DFT results

At the DFT (PBE) level, rhombohedral ZnSiN$_{2}$ (zinc silicon nitride) in R3m shows a harmonic mean of the directional hole effective masses of 0.525 mₑ, a Voigt–Reuss–Hill shear modulus of 90.24 GPa, a Young's modulus (Voigt–Reuss–Hill average) of 229.6 GPa, an elastic stiffness c11 of 313.3 GPa and an elastic stiffness c12 of 109.8 GPa. According to DFT (PBEsol), orthorhombic Ca$_{2}$Mg$_{2}$OF$_{6}$ in Pmmn has a formation energy per atom of -3.53 eV per atom. At the DFT-LDA level, r-boron nitride in R3m shows a mean atomic volume of 8.5 Å^3/atom. In experiments on BN (F-43m), the volume is 5.91 Å³/atom (diffraction). According to PET-MAD-S 1.6 (machine-learned potential), a neutral thallium interstitial ($\mathrm{Tl_{i}}$) in rhombohedral Tl$_{3}$AsSe$_{3}$ (thallium arsenic selenide) in R3m (28-atom supercell, elemental reference states) has a formation enthalpy of 0.39 eV.